[r2SCAN meta-GGA] cubic VSi3 (Pm-3n, No. 223) (remark: doubtful): spin polarisation of the electronic states near the Fermi level = -61.49 %
[DFT-LDA] cubic Pd6FeMn (Fm-3m, No. 225) (remark: doubtful): spin polarisation of the electronic states near the Fermi level = -11.83 %
[DFT (PBEsol)] cubic SnMn (P213, No. 198), on the lattice of MnGe: spin polarisation of the electronic states near the Fermi level = 4.59 %, maximum local spin moment = 1.703 Bohr magnetons
[DFT (PBEsol)] tetragonal Ni3Co3FeMn (P4mm, No. 99), +4.5% uniaxial strain along [001] (remark: doubtful): spin polarisation of the electronic states near the Fermi level = -9.36 %, strain energy per atom = 10.17 meV per atom
[WC] Co8Si3Ge (Pm), -3% uniaxial strain along [010]: spin polarisation of the electronic states near the Fermi level = -4.87 %, maximum local spin moment = 0.247 Bohr magnetons
[DFT (PBE)] trigonal SnEuN2 (P3m1, No. 156), +1.6% biaxial strain in the (0001) plane, other dimensions held (remark: doubtful): spin polarisation of the electronic states near the Fermi level = 88.66 %
[DFT (PBEsol)] cubic perovskite RuBaO3 (Pm-3m, No. 221): spin polarisation of the electronic states near the Fermi level = 3.43 %, isotropic shear modulus μ (Hill approximation) = 90.87 GPa, polycrystalline Young's modulus (Hill) = 232.0 GPa, elastic stiffness coefficient c11 = 293.8 GPa, elastic stiffness coefficient c12 = 112.5 GPa, elastic stiffness coefficient c44 = 91.03 GPa
[r2SCAN meta-GGA] orthorhombic CoFeLu2C2 (Pmmm, No. 47), +2.4% biaxial strain in the (100) plane: spin polarisation of the electronic states near the Fermi level = -8.34 %, maximum local spin moment = 1.894 Bohr magnetons
[DFT (PBE)] cubic Ni6PtMn (Fm-3m, No. 225), +2.25% uniaxial strain along [001] (remark: doubtful): spin polarisation of the electronic states near the Fermi level = -53.87 %
[optB88-vdW] rhombohedral Ni9LaMg2 (R-3m, No. 166), -1% biaxial strain in the (0001) plane (remark: doubtful): spin polarisation of the electronic states near the Fermi level = -13.66 %
[DFT (PBEsol)] rhombohedral FeRuBi2O6 (R3, No. 146), -2% biaxial strain in the (0001) plane: spin polarisation of the electronic states near the Fermi level = 27.28 %, maximum local spin moment = 3.593 Bohr magnetons, strain energy per atom = 6.866 meV per atom, average in-plane stress (σ_xx + σ_yy)/2 (tensile > 0) = -4.351 GPa
[r2SCAN meta-GGA] VSe2, 2D slab, +1.5% biaxial strain in its plane (remark: not the ground state): spin polarisation of the electronic states near the Fermi level = 82.35 %, maximum local spin moment = 1.364 Bohr magnetons
[DFT (PBE)] rhombohedral Nb2Ru3N5 (R-3m, No. 166), on the lattice of Ti3Nb2N5: spin polarisation of the electronic states near the Fermi level = -14.87 %
[DFT (PBE)] ThCr2Si2-type Co2PrSi2 (I4/mmm, No. 139), +0.8% biaxial strain in the (001) plane (remark: doubtful): spin polarisation of the electronic states near the Fermi level = 26.41 %
[WC] hexagonal Co6LiB4 (P-6m2, No. 187): spin polarisation of the electronic states near the Fermi level = -1.18 %, maximum local spin moment = 0.285 Bohr magnetons
[DFT (PBE)] tetragonal NbRuBa2O6 (P4/mmm, No. 123), +2.4% biaxial strain in the (110) plane (remark: doubtful): spin polarisation of the electronic states near the Fermi level = -34.83 %, maximum local spin moment = 1.028 Bohr magnetons
[MS2] MgCu2TiO4 (P-6m2): spin polarisation of the electronic states near the Fermi level = -51.16 %
[DFT (PBEsol)] tetragonal Ru3Sr2BaO9 (P4/mmm, No. 123), -1% biaxial strain in the (100) plane: spin polarisation of the electronic states near the Fermi level = 0.25 %, average in-plane stress (σ_xx + σ_yy)/2 (tensile > 0) = -2.329 GPa
[DFT (PBEsol)] L12 Fe3Ni (Pm-3m) (remark: doubtful): spin polarisation of the electronic states near the Fermi level = 15.77 %, maximum local spin moment = 1.819 Bohr magnetons
[DFT (PBEsol)] SbVSe4, sheet, +1.6% uniaxial strain in its plane, at right angles to a shortest lattice vector, other dimensions held (remark: doubtful): spin polarisation of the electronic states near the Fermi level = 34.66 %
[DFT (PBE)] tetragonal FeCuBaYO5 (P4mm, No. 99), -1.5% biaxial strain in the (001) plane (remark: doubtful): spin polarisation of the electronic states near the Fermi level = -17.35 %, average in-plane stress (σ_xx + σ_yy)/2 (tensile > 0) = -4.970 GPa
[DFT (PBE)] C15 ZrCo2 (Fd-3m) (remark: doubtful): spin polarisation of the electronic states near the Fermi level = -2.63 %, maximum local spin moment = 0.204 Bohr magnetons
[DFT (PBE)] cubic RuSrO3 (Pm-3m, No. 221), on the lattice of SrNbO3 (remark: doubtful): spin polarisation of the electronic states near the Fermi level = -33.66 %, maximum local spin moment = 1.301 Bohr magnetons; vs expt.: unstrained RuSrO3 (Pnma): ordered moment 1.4 μB (for Ru, neutron powder diffraction)
[DFT (PBE)] VS2, 2D slab: spin polarisation of the electronic states near the Fermi level = -0.81 %, maximum local spin moment = 0.406 Bohr magnetons
[DFT (PBE)] rhombohedral CuPrO2 (R-3m, No. 166), +2% uniaxial strain along [1-100], other dimensions held: spin polarisation of the electronic states near the Fermi level = 100 %, maximum local spin moment = 1.906 Bohr magnetons, uniaxial stress (tension positive) = 2.651 GPa
[DFT (PBEsol)] trigonal SnCdCu2O4 (P-3m1, No. 164), +1.2% biaxial strain in the (0001) plane: spin polarisation of the electronic states near the Fermi level = -36.25 %, maximum local spin moment = 0.177 Bohr magnetons, strain energy per atom = 1.331 meV per atom, average in-plane stress (σ_xx + σ_yy)/2 (tensile > 0) = 1.394 GPa
[DFT (PBEsol)] tetragonal Ag3Co3Fe2 (P4mm, No. 99), -0.75% uniaxial strain along [001] (remark: doubtful): spin polarisation of the electronic states near the Fermi level = -50.58 %
[TPSS] tetragonal CoScO3 (P4mm, No. 99), at 3 GPa (remark: doubtful): spin polarisation of the electronic states near the Fermi level = -67.06 %
[DFT (PBE)] LiCo2O4 (P2/m), +1.5% uniaxial strain along [010], other dimensions held: spin polarisation of the electronic states near the Fermi level = -88.33 %, maximum local spin moment = 0.443 Bohr magnetons, uniaxial stress (tension positive) = 4.698 GPa
[DFT-LDA] tetragonal VCuKN2 (P-4m2, No. 115), -1.5% biaxial strain in the (001) plane (remark: doubtful): spin polarisation of the electronic states near the Fermi level = -4.40 %, maximum local spin moment = 0.093 Bohr magnetons
[DFT (PBE)] tetragonal Ru2SrBaO6 (P4/mmm, No. 123), -4.5% biaxial strain in the (001) plane (remark: doubtful): spin polarisation of the electronic states near the Fermi level = 21.89 %, maximum local spin moment = 0.530 Bohr magnetons, strain energy per atom = 49.82 meV per atom
[PBE+D3(BJ)] triclinic CuC2N2Se2 (P-1, No. 2) (remark: doubtful): spin polarisation of the electronic states near the Fermi level = -19.49 %